| crystal | symmetry | system | theory | remark | result | lab value |
|---|---|---|---|---|---|---|
| PbCd5S2Se4 | Cm | - | DFT-PBEsol | doubtful | reciprocal of the direction-averaged inverse hole effective mass 0.899 mₑ | - |
| AgAl | R3̄m, rhombohedral | - | SevenNet-0 (machine-learned potential) | - | lowest optical-branch frequency at the BZ center (negative for an imaginary mode) 121.7 cm⁻¹ | - |
| InGaZnO4 | R3m | +2.4% biaxial strain in the (0001) plane | DFT-PBEsol | - | strain perpendicular to the (0001) plane -2.345 % | - |
| Ga₃InSc₂N₆ | Pm, monoclinic | -0.75% biaxial strain in the (010) plane | DFT-PBEsol | - | cell length a 5.325 Å; b-axis length 3.127 Å; unit cell dimension c 7.534 Å; density 6.591 g/cc; average nearest-neighbor distance 2.126 Å; shortest center-to-vertex distance in the Sc coordination polyhedron 2.179 Å | - |
| ordered ZnS₀.₅Se₀.₅ | P4̄m2, tetragonal | - | Stillinger-Weber (force field) | - | V/N 21 Å³ per atom | - |
| VTa₃O₁₀ | Pm, monoclinic | - | DFT-PBE | - | reciprocal of the direction-averaged inverse hole effective mass 1.830 mₑ | - |
| Al₃Ga₄PAs₆ | R3m, rhombohedral | at 1.5 GPa | PBE+D4 | - | V/N 22 Å³ per atom | - |
| ordered MoS₁.₅Se₀.₅ | - | two-dimensional (2D) nanosheet, -1% biaxial strain in its plane | PET-MAD-S 1.6 (machine-learned potential) | - | strain energy 3.115 meV per atom; mean in-plane stress (σ_xx + σ_yy)/2 (negative in compression) -1.718 N/m | - |
| Sr₂GeMnO₆ | P3̄m1, trigonal | at 1.5 GPa | DFT-PBE | not the ground state | magnetic moment per atom 0.3 Bohr magnetons per atom | - |
| TaZrCN | P4/mmm, tetragonal | +1.6% uniaxial strain along [001] | DFT-PBEsol | - | DOS within ~0.2 eV of E_F 0.332 states/eV per atom; mean Fermi speed 8.593 10⁵ m/s; strain energy 4.709 meV per atom; tension-positive uniaxial stress 8.669 GPa | - |
| RhEuGe | P2₁3, cubic | - | PBE+U | - | V/N 24 Å³ per atom | - |
| AlB₃P₄ | P4̄3m, cubic | - | DFT-PBE | - | B_0 130 GPa | - |
| In₄ScY₃B₄N₁₂ | P3m1, trigonal | - | DFT-PBEsol | without LO-TO splitting | highest-frequency Γ mode without LO–TO splitting 1088 cm⁻¹ | - |
| YAgCs₂Cl₆ | Fm3̄m, cubic | - | WC | doubtful | m_e* 0.48 mₑ | - |
| Cu₂La₂SrO₆ | I4/mmm, tetragonal | -1% uniaxial strain along [100] | SevenNet-l3i5 (machine-learned potential) | - | strain energy 0.792 meV per atom; tension-positive uniaxial stress -1.888 GPa | - |
| HfO2 | P42/nmc | - | GW (G0W0 from PBE) | - | calculated E_g 6.3 eV | HfO2 (monoclinic, P21/c): band gap 5.7 eV |
| SrLa2HfO6 | P21/c | - | DFT-PBEsol | - | calculated E_g 4.4 eV | - |
| MnS2 | Fd-3m | +1.5% uniaxial strain along [111] | DFT-PBEsol | - | V/N 17 Å³ per atom | unstrained MnS2 (Pa-3): volume 18.76 Å³/atom (diffraction) |
| ReSSe | P3̄m1, trigonal | - | DFT (LDA) | - | DOS within ~0.2 eV of E_F 0.625 states/eV per atom | - |
| Mg2Co11In7 | P2/m | - | DFT-PBE | - | V/N 16 Å³ per atom | - |
| rock-salt CrN | Fm3̄m, cubic | - | DFT-PBE | not the ground state | DOS within ~0.2 eV of E_F 1.154 states/eV per atom; mean Fermi speed 2.132 10⁵ m/s; DOS spin polarization near E_F 72.14 %; Voigt–Reuss–Hill shear modulus 101.9 GPa; Young's modulus (Voigt–Reuss–Hill average) 261.0 GPa; second-order elastic constant C11 366.8 GPa | Young's modulus 400 GPa (298 K); CrN (Fm-3m): C11 540 GPa (film, X-ray diffraction strain analysis of a polycrystalline coating) |
| CaMgHfGe2 | Cmmm | +2% biaxial strain in the (001) plane | DFT-PBEsol | - | DOS within ~0.2 eV of E_F 0.306 states/eV per atom; strain energy 6.334 meV per atom; average of the two in-plane principal stresses (tension taken as positive) 2.379 GPa | - |
| AlGaBN₃ | P3m1, trigonal | - | DFT (r2SCAN) | - | cell length a 2.969 Å; unit cell dimension c 7.288 Å; density 4.465 g/cc; average nearest-neighbor distance 1.733 Å | - |
| TaTiN | Cmmm, orthorhombic | +1.8% shear strain between [100] and [001] | DFT-PBE | - | DOS within ~0.2 eV of E_F 0.554 states/eV per atom; strain energy 1.821 meV per atom; shearing stress 2.479 GPa | - |